Simulation summary

PBE gives TaVRe (space group Imma) (+2% uniaxial strain along [001], other dimensions held) a density of states N(E) averaged over approximately EF ± 0.2 eV of 0.919 states/eV per atom.
PBEsol predicts that Mn2Fe2Co (space group Cm) has a density of states N(E) averaged over approximately EF ± 0.2 eV of 1.477 states/eV per atom, a spin polarization P close to the Fermi level of -10.79 % and a highest spin moment of any atom of 1.033 Bohr magnetons.
r²SCAN gives phosgenite-type Pb2CO3Br2 (at 2.5 GPa) a unit-cell edge length a of 8.227 Å, a lattice constant c of 9.000 Å, a D_calc of 6.916 g/cm³, a mean distance to the closest neighbouring atom of 2.013 Å, a d_min(Br–first shell) of 3.098 Å and a largest Br–ligand distance in the first coordination shell of 3.949 Å. Experiment gives Pb2CO3Br2 (phase not stated) at ambient pressure a density of 6.55 g/cm³ (single crystal, 288 K, synthetic tetragonal crystals, specific gravity). Experiment gives Pb2CO3Br2 (phosgenite type, P4/mbm) at ambient pressure a = 8.36, c = 9.08 Å.
PBE predicts that In4TiAlAs5P (space group Cm) has a formation energy of -0.25 eV/atom.
PBEsol gives Ga2AlN3 (space group P3m1) a calculated Eg (direct) of 2.302 eV. Experiment gives Ga2AlN3 (alloy, P63mc) a band gap of 4.09 eV (film, photoluminescence peak).
BLYP predicts that Mg14AlSb (space group P-6m2) (-2.4% biaxial strain in the (10-10) plane) has a calculated electronic band gap of 0.00 eV.
LDA predicts that VWN (space group Cm) has a density of states N(E) averaged over approximately EF ± 0.2 eV of 0.741 states/eV per atom.
PBEsol predicts that NbN (space group Fm-3m) (remark: without LO-TO splitting) has a top zone-centre optical mode of 409 cm⁻¹.